Computed values

Formula & Symmetry & lab value & Functional & Remark & ΔH$_f$ [eV/atom] \\
\hline
Pd$_2$YSi & P6$_3$/mmc, no. 194 & - & r2SCAN+rVV10 & - & -0.92 \\
ordered Hf$_{0.5}$Ti$_{0.5}$Zr$_2$Ga$_2$ & P4/m, no. 83 & - & BLYP & doubtful: it includes the strain energy of another functional's geometry & -0.41 \\
ZrS$_2$Br$_2$ & P-1, no. 2 & - & r2SCAN+D3(BJ) & - & -1.54 \\
PbGaF5 & C2/c & - & DFT-LDA & doubtful: it includes the strain energy of another functional's geometry & -2.72 \\
Zn$_2$CdSe$_2$Te & P3m1, no. 156 & - & r2SCAN+rVV10 & - & -0.68 \\
Ga$_6$PdRu$_5$ & Immm, no. 71 & - & vdW-DF3-opt1 & doubtful: it includes the strain energy of another functional's geometry & -0.35 \\
AlAg$_4$ & I4/m, no. 87 & - & GGA-PBEsol & - & -0.08 \\
IrTaGe & Pnma, no. 62 & - & PET-OMat-S (machine-learned potential) & - & -0.44 \\
Al$_4$Ni$_2$PtRu & P4mm, no. 99 & - & HSE & doubtful: it includes the strain energy of another functional's geometry & -0.89 \\
Ru$_3$CuAg$_4$Co$_4$ & Cm, no. 8 & - & MACE-MPA-0 (machine-learned potential) & - & 0.48 \\
K2RuCl4Br2 & I4/mmm & - & DFT-LDA & doubtful: it includes the strain energy of another functional's geometry & -1.32 \\
Rh$_2$Cr & I4/mmm, no. 139 & - & GGA-PBEsol & - & -0.10 \\
Pt$_2$HfS$_2$Se$_4$ & C2/m, no. 12 & - & SevenNet-l3i5+D3(BJ) (machine-learned potential) & - & -0.76 \\
Li3Nb2VCo3Al3 & Cc & - & HSE & - & -0.06 \\
NbRu3 & I4/mmm & - & GGA-PBEsol & - & -0.07 \\
Zn$_5$CdSe$_4$Te$_2$ & P31m, no. 157 & - & SevenNet-l3i5 (machine-learned potential) & - & -0.61 \\
PtIrBaS$_2$O$_4$ & C2, no. 5 & - & GGA-PBEsol & doubtful & -0.95 \\
Sn$_4$Pd$_2$Sb & R-3m, no. 166 & - & r2SCAN+SOC & doubtful: it includes the strain energy of another functional's geometry & -0.21 \\
TaHfTiSe$_6$ & Cm, no. 8 & - & DFT-LDA & doubtful: it includes the strain energy of another functional's geometry & -1.07 \\
alpha-AlCaF$_5$ & C2/c, no. 15 & - & HSE & - & -3.90 \\
Y6GaTe5 & C2/m & - & MS1 & doubtful: it includes the strain energy of another functional's geometry & -1.35 \\
ZrSnBr$_6$ & R-3, no. 148 & - & PET-OMat-S (machine-learned potential) & - & -1.31 \\
Co4InSn4Pb3 & Amm2 & - & r2SCAN+rVV10 & - & 0.18 \\
GdPdCd & P-62m & - & BEEF-vdW & doubtful: it includes the strain energy of another functional's geometry & -0.63 \\
WC-type HfS & P-6m2, no. 187 & - & DFT-LDA & doubtful: it includes the strain energy of another functional's geometry & -1.78 \\
Ga$_2$CaSr$_2$Ge$_2$ & Immm, no. 71 & - & r²SCAN & - & -0.68 \\
Cu$_3$TmBa$_2$O$_6$ & P4/mmm, no. 123 & - & GGA-PBEsol & - & -1.89 \\
HfCs$_2$Cl$_4$Br$_2$ & C2/m, no. 12 & - & HSE & - & -2.07 \\
Sn$_2$Pt$_3$Pd$_5$Zr$_8$Ge$_2$Si$_4$ & Cm, no. 8 & - & GGA-PBEsol & - & -0.90 \\
ordered InAs$_{0.2}$Sb$_{0.8}$ & Imm2, no. 44 & - & r2SCAN+rVV10 & doubtful: it includes the strain energy of another functional's geometry & -0.22 \\
PtIrYSi$_2$ & P4/nmm, no. 129 & - & GGA-PBEsol & - & -1.16 \\
TaYO$_4$ & Pmn2$_1$, no. 31 & TaYO4 (M' monoclinic, P2/c): formation enthalpy = -2067 kJ/mol (powder, 298 K, oxide melt solution calorimetry with literature oxide enthalpies) & MACE-MPA-0 (machine-learned potential) & - & -3.22 \\